Calculated properties

## cubic SnTiO3 in Pm-3m
DFT-LDA results
volume: 11.6 Å³ per atom

## ordered Ge0.875Sn0.125 in #156, +1.5% biaxial strain in the (0001) plane
GFN1-xTB (tight binding) results
volume: 25.7 Å³ per atom

## K2S3 in Cmc21, -3% biaxial strain in the (001) plane
HSE06@PBE results
theoretical smallest direct gap: 2.297 eV

## TaNbSe3Te in #156
DFT-LDA results
density of states within about 0.2 eV of the Fermi level: 0.916 states/eV per atom

## SnPtTe4, isolated sheet, +2.4% biaxial strain in its plane
MACE-MPA-0 (machine-learned potential) results
energy relative to the unstrained cell: 9.114 meV/atom
mean in-plane stress, positive in tension: 1.220 N/m

## Sr2AlNbO6 (strontium aluminum niobate) in #123, +0.75% uniaxial strain along [100]
GGA-PBEsol results
volume: 12.0 Å³ per atom

## MnS (manganese sulfide) in #194, -1.6% uniaxial strain along [11-20]
PET-OMat-S (machine-learned potential) results
volume: 14.9 Å³ per atom
measured: unstrained MnS (F-43m): volume 21.95 Å³/atom (diffraction)

## TiSiC2 in P3m1, +1.6% biaxial strain in the (0001) plane
PET-OMAD-S (machine-learned potential) results
volume: 11.9 Å³ per atom

## AlInGa2O6 in #164
GGA-PBEsol results
static dielectric constant: 16.6

## Sr2ZrRuO6 in #123, at 8 GPa
GGA-PBE results
remark: doubtful
density of states within about 0.2 eV of the Fermi level: 0.365 states/eV per atom
largest spin moment on one atom: 1.013 μB

## GePb2C2 in R3m
rev-vdW-DF2 results
volume: 18.7 Å³ per atom

## MgCdZn4O6 in #10, +0.8% biaxial strain in the (001) plane
GGA-PBE results
remark: doubtful
hole mass (harmonic mean over directions): 0.748 m_e

## Li2TaNbO6 in #5
GGA-PBEsol results
lattice constant a: 5.039 Å
lattice constant b: 9.595 Å
lattice constant c: 5.045 Å
density: 5.350 g/cm³
mean distance to the nearest neighbour: 1.979 Å
β of the conventional cell: 102.4 °

## CoAuSi4 in #166, +1.6% biaxial strain in the (10-10) plane
PET-OMAD-S (machine-learned potential) results
volume: 15.1 Å³ per atom

## WGeC2 in #156
PET-OMat-S (machine-learned potential) results
shear modulus (Hill average): 68.05 GPa
Young's modulus (Hill average): 181.9 GPa
elastic constant C11: 284.9 GPa
elastic constant C12: 135.1 GPa
elastic constant C13: 112.2 GPa
elastic constant C33: 393.0 GPa

## L12 TaCo3 in Pm-3m, +1.5% biaxial strain in the (111) plane
CHGNet 0.3.0 (machine-learned potential) results
volume: 12.3 Å³ per atom
measured: unstrained TaCo3 (Pm-3m): volume 12.36 Å³/atom (diffraction)

## MgZn2Te3 in #156, at 2 GPa
HSE06@PBE results
theoretical band gap: 2.23 eV

## In2Ga3AlSb6 in #156
GGA-PBE results
volume: 32.1 Å³ per atom

## ordered GaAs0.75Sb0.25 in #8, +1% biaxial strain in the (001) plane
GGA-PBEsol results
lattice constant a: 13.68 Å
lattice constant b: 4.129 Å
lattice constant c: 7.033 Å
density: 5.321 g/cm³
mean distance to the nearest neighbour: 2.479 Å
shortest distance from As to its first shell of neighbours: 2.437 Å

## Ta5Ge3 in #193
GGA-PBEsol results
formation energy: -0.34 eV per atom

## MgSnPbBr6 in #149, at 8 GPa
GGA-PBEsol results
volume: 26.3 Å³ per atom

## GeSi2O6 in #5, -2.4% uniaxial strain along [001], other dimensions held
HSE06@PBE results
theoretical band gap: 6.53 eV

## Ruddlesden–Popper Sr3V2O7 in #139
DFT-LDA results
remark: doubtful: it includes the strain energy of another functional's geometry
formation energy: -3.19 eV per atom

## HfMo2 in Fd-3m
MACE-MPA-0 (machine-learned potential) results
remark: without LO-TO splitting
highest zone-center phonon frequency: 223 cm⁻¹